formula & symmetry & system & lab value & theory & remark & volume per atom [Å^3/atom] \\
\hline
gamma-P₃N₅ & - & (001)-plane biaxial strain: -2.4% & unstrained P3N5 (Imm2): volume 9.25 Å³/atom (diffraction) & PET-OMat-S+D3(BJ) (machine-learned potential) & - & 9 \\
ZrTa₆C₇ & R-3m & at 16 gigapascals & - & PET-OMAD-S (machine-learned potential) & - & 11 \\
In₃GaTeSe₃ & Pm & - & - & r2SCAN+D3(BJ) & - & 30 \\
WCu9Al2 & P-3m1 & at 2.5 GPa & - & MACE-MPA-0 (machine-learned potential) & - & 12 \\
GaAlSb₂ & P-4m2 & - & - & PBE & - & 30 \\
h-BN & P6₃/mmc & - & volume 9.04 Å³/atom (diffraction) & rev-vdW-DF2 & - & 9 \\
La₄Pt₃O₁₀ & I4/mmm & - & - & MACE-MPA-0 (machine-learned potential) & - & 14 \\
MgZnSSe & P3m1 & - & - & PBE & - & 24 \\
MgZnO₂ & Cmmm & initial structure: Cmmm, form 1 & - & PBE+D4 & - & 13 \\
Ca₂GaTaO₆ & I4/m & - & - & SevenNet-l3i5+D3(BJ) (machine-learned potential) & - & 12 \\
TiSn₂SSe₅ & P3m1 & uniaxial strain ε = -1.5% along [11-20] & - & r2SCAN+D3(BJ) & - & 24 \\
MgGeN₂ & R3m & - & - & LDA & - & 12 \\
BaCrSb₂ & I4/mmm & at 3 gigapascals & - & PBEsol & - & 27 \\
RuNbS4 & P-6m2 & - & - & LDA & - & 17 \\
K2CdHgCl6 & P4/mmm & at 3 GPa & - & SevenNet-l3i5 (machine-learned potential) & - & 27 \\
fluorite-type ScH2 & Fm-3m & - & volume 9.12 Å³/atom (diffraction) & PBEsol & - & 9 \\
CrNbCN & P4/mmm & - & - & PBE & not the ground state & 10 \\
KScTi₂O₆ & Pmm2 & - & - & r2SCAN & - & 12 \\
NbWCAs & Pmma & - & - & PET-MAD-S 1.6 (machine-learned potential) & - & 14 \\
Ga₄Se₃S & P3m1 & - & - & PBE+D3(BJ) & - & 24 \\
Ga₂PN & P-4m2 & - & - & PBE & - & 16 \\
fcc Cu & - & - & volume 11.81 Å³/atom (diffraction) & LAK & - & 12 \\
Pb2ZrSnO6 & I4/m & at 8 GPa & - & PET-MAD-S 1.6 (machine-learned potential) & - & 13 \\
NbWAl6 & P4/mmm & at 4 GPa & - & PET-OMat-S (machine-learned potential) & - & 15 \\
TaMo₂CrN₄ & P3m1 & at 3 gigapascals & - & MACE-MPA-0 (machine-learned potential) & - & 10 \\
TiMo5N6 & C2/m & - & - & PET-OMAD-S (machine-learned potential) & - & 10 \\
MgGa₂SiO₆ & P-6m2 & at 3 gigapascals & - & PBE+rVV10L & - & 10 \\
Sr₂TiMnO₆ & P4/mmm & uniaxial strain ε = +2% along [100] & - & PET-OMat-S (machine-learned potential) & not the ground state & 12 \\
PbZrO₂Se & P4mm & (100)-plane biaxial strain: -1% & - & PET-OMAD-S (machine-learned potential) & - & 19 \\
Ge2ZrTiO6 & R3m & -2.4% uniaxial strain along [0001] & - & SevenNet-0 (machine-learned potential) & - & 14 \\
ScNbSn₄ & F222 & - & - & PET-OMAD-S (machine-learned potential) & - & 21 \\
HfTiV₂O₈ & Pm & (001)-plane biaxial strain: -1% & - & PBEsol & - & 16 \\